DFT results

crystal & symmetry & case & functional & result & lab value \\
\hline
MgZn2O3 & P-3m1 & - & HSE06 & calculated minimum direct energy gap 3.350 eV & MgZn2O3 (alloy, P63mc): band gap 3.99 eV (film, optical transmission) \\
Sb₃Se₄ & P6₃/m & - & PBEsol & average volume per atom 26.8 Å3/atom & - \\
Fe3Al2Ga & P-3m1 & - & HSE12s & calculated band-gap energy 0.00 eV & - \\
CaZrSeO₆ & P312 & (112̄0) biaxial strain, ε = +1.6% & HSE06 & average volume per atom 13.2 Å3/atom & - \\
OsRhPtNi & Pmmm & - & r²SCAN & maximum first-shell Ni–neighbour separation r_max 2.684 Å & - \\
LaNiO3 & R-3c & +2.4% uniaxial strain along [1-100] & PBEsol & average volume per atom 11.0 Å3/atom & unstrained LaNiO3 (R-3c): volume 11.25 Å³/atom (diffraction) \\
LiVPt₂ & P4/mmm & - & PBEsol & ΔE_f -0.57 eV atom⁻¹ & - \\
ordered HgBeSe₀.₅Te₁.₅ & P3m1 & (101̄0) biaxial strain, ε = +2.4% & r²SCAN & E(ε) − E(0) 8.857 meV/atom; mean in-plane stress σ_∥ (positive = tensile) 2.165 GPa & - \\
Rh₇Sn₃ & C2/m & uniaxial [010] strain of +3% & r²SCAN & density of states within about 0.2 eV of the Fermi energy 0.680 states/eV per atom; tension-positive uniaxial stress 4.235 GPa & - \\
mixed-valence perovskite CsAuBr₃ & - & - & PBEsol & conduction-band effective mass 0.12 m_0 & - \\
cubic quadruple perovskite SrMn₇O₁₂ & - & - & PBEsol & ΔE_f -1.89 eV atom⁻¹ & - \\
Ti₂NiPt & Pmm2 & pressure: 2 GPa & PBEsol & density of states within about 0.2 eV of the Fermi energy 1.081 states/eV per atom; mean Fermi velocity ⟨v_F⟩ 2.846 10⁵ m/s & - \\
Zr₃S₄SeTe & P3m1 & - & r²SCAN+D3(BJ) & ΔE_f -1.67 eV atom⁻¹ & - \\
PdPtTi2 & Pm & - & rMS-RPBEl & density of states within about 0.2 eV of the Fermi energy 0.917 states/eV per atom; mean Fermi velocity ⟨v_F⟩ 3.310 10⁵ m/s & - \\
TiSe₃ (titanium triselenide) & Cmcm & (010) biaxial strain, ε = -2.4% & rev-vdW-DF2 & density of states within about 0.2 eV of the Fermi energy 0.287 states/eV per atom; E(ε) − E(0) 10.69 meV/atom; mean in-plane stress σ_∥ (positive = tensile) -3.340 GPa & - \\
Au4Ag4Sn & I4/mmm & - & HSE06 & calculated band-gap energy 0.00 eV & - \\